Calculated properties

According to OFR2, Y2La3Mg in #123 (-0.75% uniaxial strain parallel to [110]) has a cell volume per atom of 33.0 Å³ per atom.
At the PET-MAD-S 1.6 (machine-learned potential) level, ordered In0.5Al0.5N in #156 shows a cell volume per atom of 12.9 Å³ per atom.
According to r²SCAN, SrBeSi2As4 in I-4 has a cell volume per atom of 22.8 Å³ per atom.
At the OFR2 level, In3BN2As2 in #8 shows a cell volume per atom of 18.0 Å³ per atom.
According to PET-OMat-S+D3(BJ) (machine-learned potential), CaO2 in Pna21 (-1% biaxial strain in the (001) plane) has a cell volume per atom of 12.4 Å³ per atom.
At the GGA-PBEsol level, Au5Ru in #65 shows a cell volume per atom of 16.4 Å³ per atom.
According to r2SCANh, InYNa2O4 in #10 has a cell volume per atom of 13.0 Å³ per atom.
According to r2SCAN+rVV10, Rh2Cr in #71 (remark: not the ground state; doubtful: a missing or small moment may come from starting with too little spin, or none) has a cell volume per atom of 12.9 Å³ per atom.
At the PET-OMat-S (machine-learned potential) level, GaAl5P5Sb in P3m1 shows a cell volume per atom of 22.2 Å³ per atom.
According to SevenNet-0 (machine-learned potential), Pd2In5Sr in #71 has a cell volume per atom of 24.6 Å³ per atom.
According to r²SCAN, AlW in #129 has a cell volume per atom of 15.3 Å³ per atom.
At the LDA level, Cu3Au-type Pt3Hf shows a cell volume per atom of 15.5 Å³ per atom. As measured, Pt3Hf (P63/mmc) has a volume of 15.83 Å³/atom (diffraction).